Computed values

Crystal  Space group  System  Functional  Remark  Atomic volume [A^3/atom]  measured
trigonal In2GaBN4  P3m1, no. 156  -  GFN1-xTB (tight binding)  -  13  -
Heusler NbRu2Al  -  -  DFT-PBE  -  15  volume = 14.43 Å³/atom (diffraction)
orthorhombic TiMoGeSi3  Amm2, no. 38  -  PET-OMat-S (machine-learned potential)  -  14  -
trigonal selenium  P3221, no. 154  -  r2SCAN+D4  doubtful: it relaxed to a cell whose proportions differ from the given one's by over 8%  27  volume = 26.10 Å³/atom (diffraction)
cubic Nb3Rh  Pm-3n, no. 223  +0.8% biaxial strain in the (001) plane  PET-OMAD-S (machine-learned potential)  -  17  unstrained Nb3Rh (Pm-3n): volume = 16.73 Å³/atom (diffraction)
rhombohedral Ti4NbN5  R-3m, no. 166  -  GFN1-xTB (tight binding)  -  9  -
TaVS5  I4mm  -  DFT-PBEsol  -  31  -
monoclinic CdZn2O3  C2, no. 5  -  DFT-PBEsol  -  13  -
β-zinc metaphosphate  -  -1% biaxial strain in the (001) plane  PET-OMAD-S+D3(BJ) (machine-learned potential)  -  13  unstrained ZnP2O6 (Cc): volume = 13.17 Å³/atom (293 K, diffraction)
Ga2Sb2SeTe5  Pm  -  PBE+D3(BJ)  -  28  -
InB3N4  Imm2  -  PBE+D3(BJ)  -  12  -
1T-titanium disulfide  -  +2% biaxial strain in the (0001) plane  r2SCAN+rVV10  -  20  unstrained TiS2 (P-3m1): volume = 18.96 Å³/atom (diffraction)
zinc-blende AlAs  F-43m  -2.4% uniaxial strain along [001]  PBE+D3(BJ)  -  23  unstrained AlAs (F-43m): volume = 22.67 Å³/atom (diffraction)
tetragonal Mo2Rh2Cu  I4mm, no. 107  -  RPBE  -  15  -
TaWC2  P-3m1  -  SevenNet-l3i5 (machine-learned potential)  -  11  -
orthorhombic PtAgCuAl  Pmmm, no. 47  -  DFT (r2SCAN)  -  14  -